Simulation summary

r²SCAN, harmonic predicts that Heusler LuPt₂In has a lowest optical phonon at Γ (negative if imaginary) by r2SCAN of 62 cm⁻¹, a highest phonon at Γ without the LO shift by r2SCAN of 141 cm⁻¹, a lowest phonon among the waves that double the cell (negative if imaginary) by r2SCAN of 14 cm⁻¹, a frequency of the most imaginary phonon by r2SCAN (negative, or 0 if there is none) of -28 cm⁻¹ and a top of the phonon spectrum by r2SCAN of 159 cm⁻¹.
r²SCAN, harmonic gives Li4MoO5 (P-1) a lowest optical phonon at Γ (negative if imaginary) by r2SCAN of 82 cm⁻¹, a highest phonon at Γ without the LO shift by r2SCAN of 822 cm⁻¹, a lowest phonon among the waves that double the cell (negative if imaginary) by r2SCAN of 53 cm⁻¹, a most imaginary phonon (negative, or 0 if there is none) by r2SCAN of 0 cm⁻¹, a top of the phonon spectrum by r2SCAN of 860 cm⁻¹ and a mean phonon frequency by r2SCAN of 390 cm⁻¹.
r²SCAN+rVV10, harmonic gives tetragonal thorium monoselenide (ThSe) (No. 129) (at: M) a lowest optical phonon at Γ (negative if imaginary) by r2SCAN of 50 cm⁻¹, a highest phonon at Γ without the LO shift by r2SCAN of 189 cm⁻¹, a lowest phonon among the waves that double the cell (negative if imaginary) by r2SCAN of 35 cm⁻¹, a most imaginary phonon (negative, or 0 if there is none) by r2SCAN of 0 cm⁻¹, a top of the phonon spectrum by r2SCAN of 192 cm⁻¹ and a mean phonon frequency by r2SCAN of 128 cm⁻¹.
As measured, YPO4 (I41/amd) has a highest zone-centre phonon of 1058 cm⁻¹ (Raman). r²SCAN, harmonic gives tetragonal yttrium orthophosphate a lowest optical phonon at Γ (negative if imaginary) by r2SCAN of 116 cm⁻¹, a highest phonon at Γ without the LO shift by r2SCAN of 1057 cm⁻¹, a lowest phonon among the waves that double the cell (negative if imaginary) by r2SCAN of 71 cm⁻¹, a most imaginary phonon (negative, or 0 if there is none) by r2SCAN of 0 cm⁻¹, a top of the phonon spectrum by r2SCAN of 1184 cm⁻¹ and a mean phonon frequency by r2SCAN of 485 cm⁻¹.